HSE06 gives Hf2SnO5 (#38) a calculated bandgap of 3.0 eV.
GW (G0W0 from r²SCAN) predicts that InSiTe3 (P-31m) has a calculated bandgap of 1.1 eV.
r²SCAN gives Hg24(B3O6)3(BO3)5 (R3) a calculated bandgap of 2.7 eV.
r²SCAN predicts that NaIn2 (#194) has a calculated bandgap of 0.0 eV.
r²SCAN+rVV10 gives BaCrH3 (#221) a calculated bandgap of 0.0 eV.
r²SCAN+rVV10 gives PtTeI (#59) a calculated bandgap of 0.0 eV.
r²SCAN gives LiNbPd2 (Fm-3m) a calculated bandgap of 0.0 eV.
G0W0 with spin-orbit coupling predicts that Na2SbH (#63) has a calculated bandgap of 2.3 eV.
DD-r²SCANH with spin-orbit coupling gives SrCa(TeO3)2 (#11) a calculated bandgap of 5.7 eV.
HSE06 gives TlF (#216) a calculated bandgap of 3.8 eV.
optB86b-vdW predicts that ZrBrCl4 (C2) has a calculated bandgap of 1.5 eV.
HSE06 predicts that Y2(CN2)3 (#12) has a calculated bandgap of 3.6 eV.
DD-RSH-CAM with spin-orbit coupling gives CsLaTe2 (#166) a calculated bandgap of 2.3 eV.
r²SCAN gives AlBO3 (#44) a calculated bandgap of 4.9 eV.
r²SCAN gives KEuS2 (#166) a calculated bandgap of 0.0 eV.
r²SCAN+rVV10 predicts that Ba2CaO2I2 (#139) has a calculated bandgap of 3.5 eV.
DD-r²SCANH with spin-orbit coupling gives Sr2GaNbO6 (C2/m) a calculated bandgap of 5.8 eV. When Sr2GaNbO6 (I4/m) is measured, the band gap is 3.8 eV (powder, diffuse reflectance).
DD-r²SCANH gives BeV2O6 (I-42d) a calculated bandgap of 5.5 eV.
r²SCAN+rVV10 gives RbBa2SbO (#123) a calculated bandgap of 0.5 eV.
r²SCAN gives ScZrCd2 (Pm-3m) a calculated bandgap of 0.0 eV.
HSE06 predicts that KPO2F2 (Pnma) has a calculated bandgap of 7.4 eV.
HSE06 gives SrHBr (#129) a calculated bandgap of 4.8 eV.
HSE06 predicts that hexagonal BaZrSe3 (#194) has a calculated bandgap of 0.1 eV.
HSE06+D3 predicts that SrMgS4 (I422) has a calculated bandgap of 1.9 eV.